At the GGA-PBEsol level, a strontium substitutional on calcium (Sr_Ca) in tetragonal BaCaFe₂O₆ [P4/mmm, #123] (site fraction 1/4) shows a mean density of states in a window of roughly ±0.4 eV centred on E_F of 0.246 states/eV per atom, a spin polarization around the Fermi energy of -33.26 %, a net spin magnetization integrated over the cell of 27.45 Bohr magnetons and a maximum site-projected spin moment of 2.679 Bohr magnetons. According to HSE03, orthorhombic CaPdIn₂ (001) [Cmcm, #63] (7.7 Å thick film) has an electron work function of 3.8 eV. According to GGA-PBEsol, Nb substituting for Ta in Ba3LaTa2O9 [P-3m1] (1 in 6) has a mean density of states in a window of roughly ±0.4 eV centred on E_F of 0.208 states/eV per atom. According to HSE, Ca4AgAu3Pb8 [I-42m] (remark: doubtful: it includes the strain energy of another functional's geometry) has a mixing energy relative to CaAgPb₂ and CaAuPb₂ in the P4/nmm structure of -1.601 meV atom⁻¹. At the HSE level, a cerium substitutional on calcium (Ce_Ca) in orthorhombic calcium titanium oxide (site fraction 1/8) (remark: doubtful: the moment doesn't fit the electron count, so bands are partly filled on this k-mesh) shows a calculated maximum bandgap in the neighbourhood of the Fermi energy of 2.620 eV, a calculated gap between the highest occupied and lowest unoccupied levels of 0.000 eV, a net spin magnetization integrated over the cell of 1.25 Bohr magnetons and a maximum site-projected spin moment of 0.934 Bohr magnetons. In experiments on undoped CaTiO3 (Pnma), the band gap is 3.6 eV (approximate). According to AM05, Hg substituting for In in delafossite AgInO2 [R-3m] (1 in 7) (remark: doubtful: it includes the strain energy of another functional's geometry) has a substitutional energy of 4.2 eV. According to SCAN, trigonal InAlAsSb (11-20) [P3m1, #156] (10.8 Å thick film) has an IP of 5.0 eV. At the r²SCAN level, tetragonal Sr₄CaO₅ (001) [I4/m, #87] (7.6 Å thick film) shows a surface energy of 0.6 J/m2. According to r²SCAN, a selenium substitutional on chlorine (Se_Cl) in cubic rubidium hexachlorotechnetate [Fm-3m, #225] (site fraction 1/24) has a mean density of states in a window of roughly ±0.4 eV centred on E_F of 0.759 states/eV per atom. At the GGA-PBEsol level, monoclinic Ca₂Mg₃Au₂Ga (010) [Cm, #8] (6.5 Å thick film) shows a surface energy of 0.9 J/m2. At the r²SCAN level, tetragonal SrH₄N₂ [I4₁/amd, #141] shows a cell volume per atom of 12 A^3/atom. Measurements on SrH4N2 (I41/amd) find a volume of 11.58 Å³/atom (diffraction). According to r²SCAN, tetragonal SrCaSi₄ [I-4m2, #119] has an enthalpy of formation of -0.4 eV per atom. At the TM level, Nb4AlC3 [P63/mmc] shows a mean density of states in a window of roughly ±0.4 eV centred on E_F of 0.315 states/eV per atom. At the r²SCAN level, a radium substitutional on potassium (Ra_K) in rhombohedral perovskite potassium niobium oxide (site fraction 1/7) shows a lattice constant a of 5.682 angstrom, a c of 6.966 angstrom, an average of the 12 shortest interatomic distances from the doping site of 2.843 angstrom and an atomic volume change ΔΩ/Ω_0 of -0.211 %. At the HSE12s level, tetragonal Fe₄CoGa (101) [P4/mmm, #123] (10.8 Å thick film) shows a magnetic moment of 2.4 μB/atom. According to HSE, orthorhombic YFe₂AsP [Fmm2, #42] has a calculated energy gap of 0.0 eV. According to GGA-PBEsol, orthorhombic MgZnC₂N₄ [I2₁2₁2₁, #24] has a mixing energy relative to ZnCN₂ and MgCN₂ in the I-42d structure of 0.754 meV atom⁻¹. According to MACE-MPA-0 (machine-learned potential), orthorhombic Ni₃Sn₂Sb [Cmcm, #63] has a VRH shear modulus G of 51.27 GPa, a VRH-averaged elastic modulus E of 132.4 GPa, a Poisson's ratio from the Hill-averaged bulk and shear moduli of 0.292, a polycrystalline longitudinal sound velocity of 4.554 km s⁻¹, an isotropic aggregate V_S of 2.470 km s⁻¹ and a θ_D^el of 315.3 K. At the HISS level, monoclinic BeZnS₂ (010) [Cm, #8] (3.6 Å thick film) shows a calculated minimum vertical band gap of 5.258 eV. At the LDA level, an ultrathin sheet of Sc₂BiSbTe₆ (remark: doubtful) shows a conduction band minimum below the vacuum level of 4.9 eV. According to GAM, a bismuth substitutional on tellurium (Bi_Te) (site 3 of 8) in trigonal HfZr₂PtTe₈ [P3m1, #156] (site fraction 1/32) (remark: doubtful: it includes the strain energy of another functional's geometry) has a substitutional energy of 1.3 eV. According to BEEF-vdW, a tin substitutional on bismuth (Sn_Bi) in monoclinic Ca₂AlBiO₆ [P2₁/c, #14] (site fraction 1/4) (remark: doubtful: the result may have an error that comes from the set-up or the analysis) has a calculated maximum bandgap in the neighbourhood of the Fermi energy of 2.374 eV. At the SevenNet-0 (machine-learned potential) level, orthorhombic K₃F₂Br [Immm, #71] shows a cell volume per atom of 27 A^3/atom. According to GGA-PBEsol, an indium substitutional on palladium (In_Pd) in hexagonal Ag₂PdSn [P-6m2, #187] (site fraction 1/9) (remark: doubtful) has a mean density of states in a window of roughly ±0.4 eV centred on E_F of 0.456 states/eV per atom.